[r2SCAN] tetragonal Au4Al intermetallic [#87]: V/N = 16.9 A^3/atom; vs observed: Au4Al (P213): volume = 16.59 Å³/atom (diffraction)
[r2SCAN] orthorhombic Sr3Pd2Au3 intermetallic [#63]: enthalpy of formation = -0.73 eV/atom
[r²SCAN+rVV10] monoclinic CoTaTe3 (cobalt tantalum telluride) [#11] (remark: the magnetic order is undecided): total magnetic moment per atom = 0.00 Bohr magnetons per atom
[r²SCAN+rVV10] MgGa(HAsO4)(AsO4)·2H2O [P21], (10-1) surface: specific surface energy = 0.89 J/m^2
[r2SCAN] monoclinic MoMn3B4 (molybdenum manganese boride) [#6]: mass density = 6.97 g/cc, energy relative to competing phases = 24 meV atom⁻¹, cohesive energy E_c = 5.47 eV/atom, N(E_F) = 0.24 per eV per atom
[vdW-DF3-opt2] monoclinic TaTeS [#10]: mass density = 8.27 g/cc, energy relative to competing phases = 72 meV atom⁻¹, N(E_F) = 0.50 per eV per atom
[r2SCAN] cubic NaAcAu2 intermetallic [#225]: bulk modulus K = 54 GPa
[r2SCAN] orthorhombic Hf3ZrN (hafnium zirconium nitride) [#31]: shear modulus = 74 GPa, Young's modulus (Y) = 188 GPa